DFT results

formula & symmetry & system & functional & result & observed \\
\hline
cubic perovskite SrCrO3 & Pm-3m & - & r2SCAN+rVV10 & Voigt–Reuss–Hill shear modulus 111.9 GPa; VRH Young's modulus 282.7 GPa; maximum spin magnetic moment on a single atom 1.941 μB; νH 0.263; polycrystalline longitudinal sound velocity 7.865 km s⁻¹; polycrystalline transverse sound velocity 4.462 km s⁻¹ & SrCrO3 (tetragonal perovskite, P4/mmm): ordered moment = 0.8 μB (for Cr, minority tetragonal phase) \\
TiMoCN & #160 & - & LDA (VWN) & calculated band gap 0.00 eV & - \\
Na2MnSnTe4 & Cm & - & GGA-PBE & heat of formation -0.44 eV atom⁻¹ & - \\
CaCl2 & P42/mnm & at 3 GPa & SCAN & atomic volume 26.3 A^3/atom & CaCl2 (Pnnm) at ambient pressure: volume = 28.09 Å³/atom (diffraction) \\